Formula & Space group & Case & experiment & Functional & Remark & Atomic volume [Å3/atom] \\
\hline
Sc$_5$RhCu$_4$ & P4/mmm & - & - & r2SCAN meta-GGA & - & 16.9 \\
MgAg$_2$SnTe$_4$ & Ama2 & - & - & r2SCAN meta-GGA & - & 33.6 \\
Ca$_7$Bi$_3$O$_2$ & I4/mmm & - & - & HSE06 hybrid DFT & - & 25.5 \\
hafnium silicate & Cmmm & - & HfSiO4 (I41/amd): volume = 10.73 Å³/atom (diffraction) & MACE-MPA-0 (machine-learned potential) & - & 10.2 \\
Co$_3$Pt$_2$Ni$_3$ & R3m & - & - & EAM (force field) & - & 11.9 \\
Pd2CoIn & P4/mmm & - & - & r2SCAN meta-GGA & - & 15.5 \\
YAgTe$_2$ & P$\bar{3}$m1 & - & - & AM05 & - & 27.4 \\
Zn$_2$SnGeN$_4$ & Pmn2$_1$ & - & - & DFT (PBEsol) & - & 12.3 \\
copper gallium telluride & Pm & +0.8% biaxial strain in the (001) plane & - & rev-vdW-DF2 & - & 26.0 \\
C4S6 & P21/c & -2% biaxial strain in the (010) plane & unstrained C4S6 (P21/c): volume = 19.62 Å³/atom (293 K, diffraction) & rVV10 & - & 18.9 \\
Sb$_2$RuFeO$_6$ & Cm & - & - & CHGNet 0.3.0 (machine-learned potential) & doubtful: it relaxed to a cell whose proportions differ from the given one's by over 8% & 14.6 \\
W2Co3Ni3 & R32 & +1.5% biaxial strain in the (0001) plane & - & EAM (force field) & - & 12.8 \\